La3RuBr3 (I4132): theory against experiment

Volume. Calculations give 31.31 Å³/atom with r2SCAN+rVV10. In the lab it is 31.83 Å³/atom (293 K, diffraction).